TlGaTeSe (space group P4/mbm); PBE; directional harmonic mean hole mass ⟨1/m$_{h}$*⟩⁻¹: 0.436 m0
NaLiFe2P2 (space group P4mm); MACE-MPA-0 (machine-learned potential) (remark: without LO-TO splitting); highest Γ-point phonon frequency: 356 cm^-1
NiCoFe (space group I4mm); EAM (force field); lowest optical-branch frequency at the BZ center (negative for an imaginary mode): 179.8 cm^-1
VNb$_{2}$ScB$_{4}$ (space group Pm); PBE; lattice parameter along the a axis: 3.312 angstrom; lattice parameter b: 6.217 angstrom; unit-cell edge length c: 4.658 angstrom; ρ: 6.018 g cm⁻³; mean distance to the closest neighbouring atom: 2.100 angstrom
wurtzite ZnO (space group P63mc); HSE03; computed E$_{gap}$: 2.25 eV; vs experimental value: band gap = 3.37 eV (powder, 10 K, photoluminescence)
Ti$_{2}$PbBaO$_{6}$ (space group P4/mmm), +1% biaxial strain in the (110) plane; PBE; lattice strain perpendicular to the (110) planes: -0.631 %
WZ AlAs, +2% biaxial strain in the (0001) plane; PBE+D3(BJ); total energy per atom referenced to zero strain: 8.806 meV per atom; mean in-plane normal stress in the tension-positive convention: 3.046 GPa
FeSbAsS (space group P4/nmm); r²SCAN; computed E$_{gap}$: 0.00 eV
K2TeCl6 (space group Fm-3m); LDA; bulk modulus K: 24 GPa
Pd$_{2}$Co$_{3}$Fe (space group P3m1); PBEsol (remark: doubtful); mean density of states in a window of roughly ±0.4 eV centred on E$_{F}$: 1.057 states/eV per atom; DOS spin polarization near E$_{F}$: -46.08 %
ordered Ta$_{0.5}$Nb$_{0.5}$P (space group Fmm2); PET-OMat-S (machine-learned potential); V/N: 16.1 Å³ per atom
ZnSiCl$_{6}$ (space group R$\bar{3}$); PBE; relative permittivity ε$_{r}$ (electronic contribution, averaged over directions): 4.164; zero-frequency electronic refractive index (directional average): 2.041; optical anisotropy Δn (n$_{e}$ − n$_{o}$): 0.088